First-principles data

Task: estimate the r²SCAN result for the (10-11) surface of ScHfN2 [R-3m] (ending in half a plane of Sc over N).
Answer: workfunction 2.83 eV

Task: estimate the r²SCAN result for a (331)-oriented fcc PdH surface (terminated by a half-occupied layer of H over Pd).
Answer: γ_surf 0.90 J m-2

Q: What does r2SCAN+rVV10 give for the (010) surface of C12H10Eu2O16 [P-1] (ending in O over O and EuH)?
A: The γ_surf is 0.68 J m-2.

Q: What does r2SCAN with HSE06 band edges give for Si vacancy in reidite (ZrSiO4) [I41/a] (remark: further charges may be stable)?
A: The zero-phonon line (ZPL) for electron capture at q = -1 is 3.56 eV, the reorganization energy for electron capture by the q = -1 defect is 1.27 eV, the mean phonon energy of the q → q − 1 electron-capture transition with q = -1 is 82 meV, the lower-bound estimate of the Huang–Rhys parameter S for electron trapping in charge state -1 is 15.4, the classical CC-diagram barrier to nonradiative electron trapping by a defect of charge -1 is 1.03 eV and the PL band maximum ħω_max for radiative capture of a CBM electron in charge state -1 is 2.29 eV.

Task: estimate the r²SCAN result for a dilute Al solute in MnCu3 [Pm-3m] (remark: it replaces Mn).
Answer: enthalpy of solution at saturation -0.18 eV and change in volume on solute incorporation -1.5 Å³ per solute atom

Q: What does HSE06 give for a (001)-oriented La2Cu2O5 surface [C2/c, monoclinic] (terminated by Cu over CuO2, from the bulk band edges)?
A: The ionization energy is 5.44 eV.

Task: estimate the r²SCAN result for the (100) facet of LuYO2(O2) [Cm, monoclinic] (terminated by O over O and Lu, from the bulk band edges).
Answer: ionization energy 6.78 eV

Q: What does r²SCAN give for alpha-cristobalite SiO2?
A: The mean atomic volume is 14.3 Å^3/atom.
In experiments on it, the volume is 14.27 Å³/atom (diffraction).

Q: What does r2SCAN with HSE06 band edges give for an oxygen self-interstitial (O_i) in scheelite-type LuVO4?
A: The ZPL (h⁺ capture at q = -2) is 2.59 eV, the Franck–Condon shift for hole capture at charge -2 is 1.17 eV, the average vibrational quantum for hole capture by a center of charge -2 is 38 meV, the lower bound to the Huang-Rhys S factor for hole capture at a centre in charge state -2 is 30.7, the classical nonradiative hole-trapping barrier (defect charge -2 before capture) is 0.44 eV and the PL band maximum ħω_max for radiative capture of a VBM hole in charge state -2 is 1.43 eV.

Q: What does r2SCAN+rVV10 with HSE06 band edges give for the hydrogen interstitial (H_i) in K4GeSe4 [P-43n, cubic]?
A: The ZPL (h⁺ capture at q = 0) is 2.06 eV, the Franck–Condon shift for hole capture at charge 0 is 0.96 eV, the average vibrational quantum for hole capture by a center of charge 0 is 20 meV, the lower bound to the Huang-Rhys S factor for hole capture at a centre in charge state 0 is 47.2, the classical nonradiative hole-trapping barrier (defect charge 0 before capture) is 0.32 eV and the PL band maximum ħω_max for radiative capture of a VBM hole in charge state 0 is 1.11 eV.

Q: What does r²SCAN give for a (001)-oriented Ti2Ni2GaSb surface [I-42d, tetragonal] (terminated by Ti over GaSb)?
A: The workfunction is 3.95 eV.

Q: What does r2SCAN with HSE06 band edges give for a barium vacancy defect (VBa) in Ba2TiSnO6 [Fm-3m, cubic]?
A: The zero-phonon line (ZPL) for electron capture at q = -1 is 3.80 eV, the reorganization energy for electron capture by the q = -1 defect is 0.89 eV, the mean phonon energy of the q → q − 1 electron-capture transition with q = -1 is 53 meV, the lower-bound estimate of the Huang–Rhys parameter S for electron trapping in charge state -1 is 16.7, the classical CC-diagram barrier to nonradiative electron trapping by a defect of charge -1 is 2.38 eV and the PL band maximum ħω_max for radiative capture of a CBM electron in charge state -1 is 2.91 eV.

Task: estimate the r2SCAN with HSE06 band edges result for nitrogen replacing oxygen (NO) in walstromite (BaCa2Si3O9) (Wyckoff site 2i, x = 0.14, y = 0.86, z = 0.35).
Answer: acceptor ionization energy (0/-1) 2.11 eV and (0/-1) CTL below the CBM 4.40 eV

Q: What does HSE06 give for the silicon-arsenic pair (SiC–AsSi) in 4H-SiC (remark: As_Si–Si_C(+1) can rearrange into a lower defect; As_Si–Si_C can rearrange into a lower defect)?
A: The defect magnetic moment μ in the q = +1 state is 0 μ_B.

Q: What does r2SCAN with HSE06 band edges give for a tellurium vacancy defect (VTe) in BaZnTe2O7 [Ama2, orthorhombic] (Wyckoff 4b, (x, y, z) = (0.25, 0.43, 0.25)) (remark: further charges may be stable)?
A: The (+2/+1) CTL above the VBM is 0.24 eV, the (+2/+1) CTL below the CBM is 3.33 eV, the (+1/0) CTL above the VBM is 1.63 eV and the donor ionization energy (+1/0) is 1.94 eV.

Task: estimate the HSE06 result for a (31-1)-oriented Rb2LiVCl6 surface [C2/m, monoclinic] (terminated by 2 Cl over Rb2LiVCl2, from the bulk band edges).
Answer: ionization energy 7.55 eV

Q: What does r²SCAN give for a (0001)-oriented DyIrIn surface [P-62m, hexagonal] (terminated by Dy3Ir over Ir2In3)?
A: The workfunction is 3.28 eV.

Task: estimate the r2SCAN+rVV10 result for AlRhCl6 [C2, monoclinic].
Answer: calculated monolayer energy gap 2.42 eV

Q: What does RPA+ on r2SCAN's orbitals give for N migration by the vacancy mechanism in HfO2 (polar orthorhombic, on O's site, paired with a vacancy of O, charge +1) (remark: this method missed its lab check)?
A: The migration energy barrier in the [0 0 1] direction is 1.30 eV.

Task: estimate the r²SCAN result for NaCl-type ErP.
Answer: mean atomic volume 22.0 Å^3/atom

Q: What does DD-RSH-CAM give for nitrogen replacing tellurium (NTe) in Cu2CdGeTe2Se2 [C2, monoclinic]?
A: The acceptor ionization energy (0/-1) is 0.04 eV and the (0/-1) CTL below the CBM is 1.02 eV.

Task: estimate the r2SCAN with HSE06 band edges result for a copper vacancy defect (VCu) in AgCuAl2O4 [P-6m2, hexagonal].
Answer: acceptor ionization energy (0/-1) 0.09 eV and (0/-1) CTL below the CBM 2.25 eV

Q: What does r²SCAN give for Fe2Co3Ni2 [C2/m, monoclinic]?
A: The mean atomic volume is 11.0 Å^3/atom.

Task: estimate the r²SCAN result for a (112)-oriented CaAg2ZrF8 surface [I-4, tetragonal] (terminated by 3 F over CaAg2ZrF, from the bulk band edges).
Answer: CBM depth below vacuum 3.98 eV